PBEsol predicts that Ba2HfZrO6 [P4/mmm] has a volume per atom of 14.5 Å3/atom.
r2SCAN predicts that β-manganese pyrovanadate has a volume per atom of 12.4 Å3/atom. In the lab, it shows a volume of 12.85 Å³/atom (diffraction).
LDA predicts that FeB-type titanium monosilicide [Pnma] (under uniaxial strain of +1% in the [010] direction) has a volume per atom of 14.2 Å3/atom.
PET-OMAD-S (machine-learned potential) predicts that Ag2CoAl intermetallic [P4/mmm] (2 GPa) has a volume per atom of 14.0 Å3/atom.
EAM (force field) gives C14 TaFe2 a volume per atom of 13.0 Å3/atom.
r2SCAN predicts that TiVGe4 (titanium vanadium germanide) [F222] (under uniaxial strain of +3% in the [010] direction) has a volume per atom of 15.5 Å3/atom.
PET-OMAD-S+D3(BJ) (machine-learned potential) predicts that In4Se3S [P3m1] has a volume per atom of 26.6 Å3/atom.
PET-OMat-S (machine-learned potential) gives Ba2Ni5Ge4 (barium nickel germanide) [C2/m] ((010) biaxial strain, ε = +0.8%) a volume per atom of 19.7 Å3/atom.
PBEsol gives Sr2HgOsO6 (strontium mercury osmium oxide) [Fm-3m] a volume per atom of 14.3 Å3/atom.
PBEsol gives CuGaPCl [R3m] a volume per atom of 20.2 Å3/atom.
PBE gives LiBaPrTeO6 [F-43m] a volume per atom of 13.0 Å3/atom.
PET-OMAD-S (machine-learned potential) gives Ag3Cu3Sn2 intermetallic [Pm] (under uniaxial strain of +1.5% in the [010] direction) a volume per atom of 16.0 Å3/atom.